DFT results

BAlN2 (P3m1) by rSCAN → calculated smallest valence-to-conduction band gap at the same k-point 5.473 eV
Ga₇P₄As₃ (R3), +1% (0001) biaxial strain by HSE06@PBE → calculated smallest valence-to-conduction band gap at the same k-point 1.898 eV
Na2LiAg2F5 (Imm2), at 9 GPa by GGA-PBE → calculated smallest valence-to-conduction band gap at the same k-point 1.432 eV
InAlO₃ (R32), uniaxial strain ∥ [1-100]: +2.25% by PBEsol+D3(BJ) → calculated smallest valence-to-conduction band gap at the same k-point 2.645 eV
BeZnO₂ (P3m1) by GGA-PBE → calculated smallest valence-to-conduction band gap at the same k-point 1.110 eV
MgZnO₂ (R3m), -0.8% (0001) biaxial strain by GLLB-SC → calculated smallest valence-to-conduction band gap at the same k-point 3.793 eV [measured: MgZnO2 (alloy, P63mc): band gap 4.5 eV (film)]
WCrS₂Se₂ (P3m1), under +2.25% shear between [11-20] and [0001] by rev-vdW-DF2 (remark: doubtful: the gap is so narrow that the bands may be crossed or inverted) → calculated smallest valence-to-conduction band gap at the same k-point 0.495 eV
Zn₃SSeTe (P3m1) by PBE+D3(BJ) → calculated smallest valence-to-conduction band gap at the same k-point 0.438 eV
Cd₂ZnSe₃ (I-4m2) by r2SCAN meta-GGA → calculated smallest valence-to-conduction band gap at the same k-point 1.181 eV [measured: Cd2ZnSe3 (alloy, P63mc): band gap 1.99 eV (295 K, photoluminescence)]
MoS2, sheet by GFN1-xTB (tight binding) → calculated smallest valence-to-conduction band gap at the same k-point 1.412 eV
SiO₂ (P6₂22) by BLYP → calculated smallest valence-to-conduction band gap at the same k-point 5.943 eV [measured: SiO2 (P42/mnm): optical gap 8.75 eV (single crystal, 290 K, optical absorption threshold)]
ZrO2 (P42/nmc), -1.2% biaxial strain in the (001) plane by GW (G₀W₀@PBE) → calculated smallest valence-to-conduction band gap at the same k-point 5.789 eV [measured: ZrO2 (tetragonal, P42/nmc): smallest direct gap 5.87 eV (film, nanostructure, 5 nm layers in Al2O3 nanolaminate, Al2O3 absorption subtracted, optical transmission and reflection)]
SnSb₂Te₄, isolated sheet, uniaxial strain of +6% in the sheet plane, transverse to the shortest primitive vector by GLLB-SC → calculated smallest valence-to-conduction band gap at the same k-point 0.716 eV
BaBiO₂Cl (Cmcm), +2% (001) biaxial strain, out-of-plane dimension fixed by HSEsol → calculated smallest valence-to-conduction band gap at the same k-point 4.394 eV [measured: unstrained BaBiO2Cl (Cmcm): band gap 3.71 eV (powder, UV-vis diffuse reflectance)]
Ag₂ClBr (Amm2) by r2SCAN meta-GGA → calculated smallest valence-to-conduction band gap at the same k-point 2.076 eV
scheelite-type HfGeO₄ by HSE06@PBE → calculated smallest valence-to-conduction band gap at the same k-point 5.984 eV
clinoenstatite (MgSiO₃) (P2₁/c), under +1.12% shear between [010] and [001] by HSE06@PBE → calculated smallest valence-to-conduction band gap at the same k-point 6.496 eV [measured: unstrained MgSiO3 (enstatite, Pbca): band gap 8.8 eV (300 K, normal-incidence specular reflectance)]
post-perovskite Ga₂O₃ by HSE06@PBE → calculated smallest valence-to-conduction band gap at the same k-point 3.122 eV [measured: Ga2O3 (β, C2/m): smallest direct gap 4.9 eV (ARPES)]
CsNbO3 (R3m) by GW (G₀W₀@PBEsol) → calculated smallest valence-to-conduction band gap at the same k-point 5.577 eV
Ru₄GeSi₃ (R3), +1.5% strain along [0001], no Poisson relaxation by revPBE → calculated smallest valence-to-conduction band gap at the same k-point 0.260 eV
B3 CaTe by GW (G₀W₀@PBE) → calculated smallest valence-to-conduction band gap at the same k-point 4.445 eV
ScInN₂ (P3m1), -0.75% (0001) biaxial strain by GGA-PBEsol → calculated smallest valence-to-conduction band gap at the same k-point 1.452 eV
CaMgB₈ (Pmn2₁) by PBE+D3 (remark: doubtful: the gap is so narrow that the bands may be crossed or inverted) → calculated smallest valence-to-conduction band gap at the same k-point 1.201 eV
Al₃AsSb₂ (P3m1), -3% (10-10) biaxial strain by GGA-PBEsol → calculated smallest valence-to-conduction band gap at the same k-point 0.227 eV